Calculated properties

## GeInScSe4 (I-4m2), uniaxial [001] strain of -1%
DFT (PBEsol) results
volume: 23 Å³ per atom

## GeSi (Pmma)
r2SCAN meta-GGA results
volume: 21 Å³ per atom

## tetragonal zirconium(IV) oxide
DFT-LDA results
volume: 11 Å³ per atom
observed: volume = 11.13 Å³/atom (diffraction)

## LaRu3Si2 (P6/mmm), uniaxial [0001] strain of +1.5%
DFT (PBE) results
volume: 17 Å³ per atom
observed: unstrained LaRu3Si2 (P63/m): volume = 16.55 Å³/atom (diffraction)

## Ag3InO2 (Cmme)
MACE-MPA-0 (machine-learned potential) results
volume: 19 Å³ per atom

## As2PtZn (R3m)
MACE-MPA-0 (machine-learned potential) results
volume: 23 Å³ per atom

## AlAs4GaIn2 (Pmm2)
PET-MAD-S 1.6 (machine-learned potential) results
volume: 26 Å³ per atom

## Co2O4PdPt (P2/m), under biaxial strain of +0.75% in the (010) plane
PET-MAD-S 1.6 (machine-learned potential) results
volume: 10 Å³ per atom

## Hg2SSe (R3m)
Stillinger-Weber (force field) results
volume: 27 Å³ per atom

## IrPdSi2 (Pmm2)
r2SCAN meta-GGA results
volume: 14 Å³ per atom

## B2 FeTi, pressurized to 2 GPa
PW91 results
volume: 13 Å³ per atom
observed: FeTi (Pm-3m) at ambient pressure: volume = 13.18 Å³/atom (diffraction)

## O2PbSr (P4/mmm)
DFT (PBEsol) results
volume: 17 Å³ per atom

## Na2MgZn (P63/mmc)
DFT-LDA results
volume: 24 Å³ per atom

## AlAsGa2Sb2 (Imm2), under biaxial strain of -3% in the (001) plane
PET-MAD-S 1.6 (machine-learned potential) results
volume: 26 Å³ per atom

## Fe9NdSi4 (I4/mcm)
DFT (PBE) results
volume: 13 Å³ per atom

## P2RuZn (R3m), under biaxial strain of +2.4% in the (0001) plane
DFT (PBEsol) results
volume: 19 Å³ per atom